Computed values

## YZn3Ni2 (Cmmm)
DFT (LDA) results
calculated band-gap energy: 0.00 eV

## Hf2GeN4 (P-3m1)
DFT-HSE06 results
calculated band-gap energy: 1.24 eV

## Ga5Al3P5As3 (P3m1)
DD-PBE0 results
calculated band-gap energy: 1.73 eV

## ordered Zn0.5Cd0.5Se (P3m1), 2 + 2 superlattice
DFT-HSE06 results
calculated band-gap energy: 1.74 eV
lab value: Zn0.5Cd0.5Se (alloy, F-43m): band gap 2.1 eV (experimental value quoted from Adachi's 2009 compilation)